Simulation summary

According to GGA-PBEsol, InGaNAs (P3m1) (+1% biaxial strain in the (0001) plane) has an atomic volume of 19 A^3/atom. According to LDA, GeSc2Te4 (No. 119) has an atomic volume of 27 A^3/atom. At the GGA-PBE level, Pd3Co2Sb2 (No. 72) shows an atomic volume of 16 A^3/atom. At the CHGNet 0.3.0 (machine-learned potential) level, half-Heusler SnPtTi (+3% biaxial strain parallel to (001)) shows an atomic volume of 20 A^3/atom. In experiments on unstrained SnPtTi (F-43m), the volume is 19.48 Å³/atom (diffraction).